GFN1-xTB (tight binding) run on orthorhombic CoNi2Si6 [Immm, #71], -1.5% (001) biaxial strain finished: V/N = 14.2 Å^3/atom
WC run on NbVN2 [Pmm2] finished: V/N = 9.6 Å^3/atom
PBE+D3(BJ) run on 15R-ZnS [R3m, #160], under 6 GPa finished: V/N = 18.2 Å^3/atom [experimental value: ZnS (15-layer polytype, R3m) at ambient pressure: volume = 19.85 Å³/atom (diffraction)]
PET-OMAD-S (machine-learned potential) run on tetragonal SnSi5Ge6 [P-4m2, #115] finished: V/N = 22.3 Å^3/atom
DFT (r2SCAN) run on matlockite-type SrFI finished: V/N = 27.6 Å^3/atom
DFT (PBE) run on orthorhombic LuCoGe [Pnma, #62] finished: V/N = 16.7 Å^3/atom
DFT (r2SCAN) run on orthorhombic In2B2AsSb3 [Pmm2, #25] finished: V/N = 24.5 Å^3/atom
rev-vdW-DF2 run on rhombohedral Rb4PtPdF12 [R-3m, #166], -1.6% (0001) biaxial strain finished: V/N = 17.1 Å^3/atom
DFT (PBE) run on monoclinic ZrTi3Si3Ge [Pm, #6], -1.5% (001) biaxial strain finished: V/N = 15.7 Å^3/atom
revPBE run on α-MnS [Fm-3m], at 6 GPa (remark: not the ground state) finished: V/N = 15.8 Å^3/atom [experimental value: MnS (Fm-3m) at ambient pressure: volume = 17.82 Å³/atom (diffraction)]
GFN1-xTB (tight binding) run on trigonal Ge5Si2C [P3m1, #156], [11-20] axis strained uniaxially by -1.5% finished: V/N = 21.6 Å^3/atom
DFT (r2SCAN) run on rutile TiO2, [110] axis strained uniaxially by +4.5% finished: V/N = 10.8 Å^3/atom [experimental value: unstrained TiO2 (P42/mnm): volume = 10.39 Å³/atom (diffraction)]
DFT-LDA run on monoclinic In5AlP4As2 [Cm, #8] finished: V/N = 24.9 Å^3/atom
DFT (PBEsol) run on tetragonal TeMoO6 [P4/mmm, #123] finished: V/N = 13.7 Å^3/atom
PBE+D3 run on 3C-AlN, -0.8% (110) biaxial strain finished: V/N = 10.3 Å^3/atom [experimental value: unstrained AlN (P63mc): volume = 10.43 Å³/atom (diffraction)]
optB88-vdW run on hexagonal Ir11Ni [P-6m2, #187] finished: V/N = 14.5 Å^3/atom